Simulation summary

r²SCAN+rVV10 run on Ag2HgO2 (P21/c), (302) surface finished: surface energy γ = 0.71 J/m2
r²SCAN+rVV10 run on Rb4Pd (Pmmn) finished: G = 2 GPa, modulus of elasticity in tension = 6 GPa
DFT (r2SCAN) run on Pd2AgHg (P4/mmm) finished: cell volume per atom = 16.8 Å³/atom
r²SCAN+rVV10 run on Be3PdTe4 (P42/mmc), temperature: 300 finished: lattice thermal conductivity along the c axis at 300 K (BTE, r2SCAN) = 7.32 W/m·K
DFT (r2SCAN) run on Mg4HfN4 (I-4) finished: magnetization M = 0.00 Bohr magnetons per atom
r²SCAN+rVV10 run on Mg2Nb11Sb3 (Pmm2) finished: cell volume per atom = 18.4 Å³/atom
DFT (r2SCAN) run on Cu2InAlSe4 (I-4) finished: G = 27 GPa, modulus of elasticity in tension = 71 GPa
r²SCAN+U run on BeMnO2 (I-42d) finished: G = 71 GPa, modulus of elasticity in tension = 187 GPa
DFT (r2SCAN) run on CdPt3O6 (Cmmm) finished: G = 77 GPa, modulus of elasticity in tension = 207 GPa
HSE06+D3 run on PdS2 (palladium disulfide) (R-3m) (remark: without LO-TO splitting) finished: maximum zone-center phonon frequency (no LO-TO splitting) = 370 cm⁻¹; vs expt.: PdS2 (Pbca): highest zone-centre phonon 482 cm⁻¹ (film, 10 nm, polarized Raman)
DFT-PBEsol run on YGe2 (I41/amd) finished: G = 23 GPa, modulus of elasticity in tension = 63 GPa
r²SCAN+rVV10 run on Li7Cu3AlGe4 (P-43m) finished: width of the transparency window above the lowest plasmon = 0.00 eV, bandwidth of hyperbolic dispersion = 0.00 eV, chroma = 26, lightness index L* = 51, a* (+ red, − green) = 18, b* (yellowness/blueness) = -19
DFT (r2SCAN) run on Mo5IrB4 (P4/m), (100) surface finished: surface energy γ = 3.17 J/m2
AMSET without the carriers' screening of phonons (r²SCAN's bands fitted to HSE06's, with spin-orbit coupling) run on CuP2 (copper diphosphide) (P21/c), temperature: 600, bands: hse06, carriers: holes, doping: 19 finished: AMSET-predicted Seebeck coefficient α at nh = 10¹⁹ cm⁻³ and T = 600 K = 471 μV K⁻¹, peak thermoelectric power factor (PF) for holes calculated with AMSET at 600 K = 129.7 μW/(cm K²), maximum p-type power factor along the best axis at 600 K from AMSET = 161.6 μW/(cm K²), ratio of the maximum p-type power factor along the best axis to the worst-axis power factor at the same carrier concentration (AMSET, 600 K) = 1.9, maximum p-type thermoelectric figure of merit at 600 K (assumed κL) = 3.17
DFT (r2SCAN) run on Th2Zn17-type Dy2Zn17 finished: ρ(300 K) = 17.0 μΩ cm
DFT (r2SCAN) run on ScGaAs2 (Pmc21) finished: formation energy from the elements = -0.70 eV/atom
DFT (r2SCAN) run on TiWRe2 (R-3m), (01-15) surface finished: work function φ = 4.39 eV
DFT (r2SCAN) run on perovskite Sc3AlN, spin-orbit: if heavy finished: r2SCAN resistivity of a square wire of width 8 nm at 300 K, including any spin-orbit correction = 55.0 μΩ cm
r²SCAN+U run on TiVO4 (Cm) finished: formation energy from the elements = -2.85 eV/atom
r²SCAN+rVV10 run on LiNbMoS4 (P2/m), temperature: 300 finished: maximum directional lattice thermal conductivity at 300 K from the Boltzmann transport equation with r2SCAN = 32.25 W/m·K, Tr(κL)/3 of the isotopically pure material at 300 K (BTE, r2SCAN functional) = 22.47 W/m·K, 4-phonon to total scattering rate ratio for heat-carrying modes (phonon BTE, r2SCAN, 300 K) = 3.3 %, phonon mean free path at which the normalized cumulative κL reaches 0.5 (BTE with r2SCAN, T = 300 K) = 64.3 nm, a-axis lattice thermal conductivity at 300 K (r2SCAN, phonon BTE) = 29.50 W/m·K, BTE-calculated b-direction phonon thermal conductivity κph at 300 K in r2SCAN = 32.25 W/m·K
DFT (r2SCAN) run on GeSi3 (I-42d) finished: high-frequency dielectric constant ε∞ (r2SCAN) = 12.33
hybrid DFT (HSE06) run on HgTe2 (P-421m) finished: calculated E_gap = 1.05 eV
DFT (r2SCAN) run on Cu4AlSi (P21/m) finished: crystallographic density Dx = 7.12 g/cc, E_compound − E_competing phases = 36 meV atom⁻¹, energy of cohesion = 4.09 eV/atom, electronic density of states at the Fermi level N(EF) = 0.17 per eV per atom
hybrid DFT (HSE06) run on 4H-zinc monosulfide finished: Δn at 193 nm (HSE06 bands) = 0.014, index of refraction at λ = 193 nm (HSE06) = 2.94